C6H6CdINO3 (P-1): calculated and measured properties

Volume: expt.: 13.09 Å³/atom (296 K, diffraction) | calculated: r2SCAN+rVV10 12.61 Å³/atom